First-principles data

| Compound | Symmetry | Case | Method | Volume per atom [Å³/atom] | expt. |
|---|---|---|---|---|---|
| TiPt$_2$S$_2$Se$_4$ | P3m1, no. 156 | 1 GPa | rVV10 | 21.0 | - |
| beta-tungsten monoboride | - | +2.4% uniaxial deformation along [010] | r2SCAN | 10.4 | unstrained WB (I41/amd): volume 10.27 Å³/atom (diffraction) |
| potassium chloride (KCl) | P6$_3$/mmc, no. 194 | - | PET-OMat-S (machine-learned potential) | 39.9 | KCl (Fm-3m): volume 30.94 Å³/atom (diffraction) |
| Mg$_4$ZnS$_5$ | R3m, no. 160 | - | vdW-DF2 | 23.1 | - |
| AgSnP | R3m, no. 160 | - | HSE06 | 27.3 | - |
| Sc2C | P-3m1 | -0.5% biaxial strain in the (0001) plane | WC | 17.4 | - |
| K$_3$RbI$_4$ | Cmmm, no. 65 | - | r²SCAN+D4 | 45.4 | - |
| Ta$_2$Pb$_2$CGe$_3$ | Pmm2, no. 25 | - | r2SCAN | 24.8 | - |
| MnCdTe$_2$ | P$\bar{4}$m2, no. 115 | - | PBEsol | 32.1 | - |
| W$_4$NbC$_5$ | Amm2, no. 38 | - | HSE06 | 10.5 | - |
| NaRbTe | F$\bar{4}$3m, no. 216 | - | HSE06 | 43.2 | - |
| RbHgScF$_6$ | P312, no. 149 | - | HSE06 | 19.7 | - |
| RhAsSe | P213 | at 5 GPa | r²SCAN+D3(BJ) | 16.9 | - |
| barium pernitride (BaN$_2$) | I4/mmm, no. 139 | - | LDA | 17.4 | BaN2 (C2/c): volume 18.37 Å³/atom (295 K, diffraction) |
| Si$_4$GeSn$_3$ | P2, no. 3 | - | LDA | 24.8 | - |
| BaLa$_3$Pd | Pm$\bar{3}$m, no. 221 | - | r2SCAN | 41.3 | - |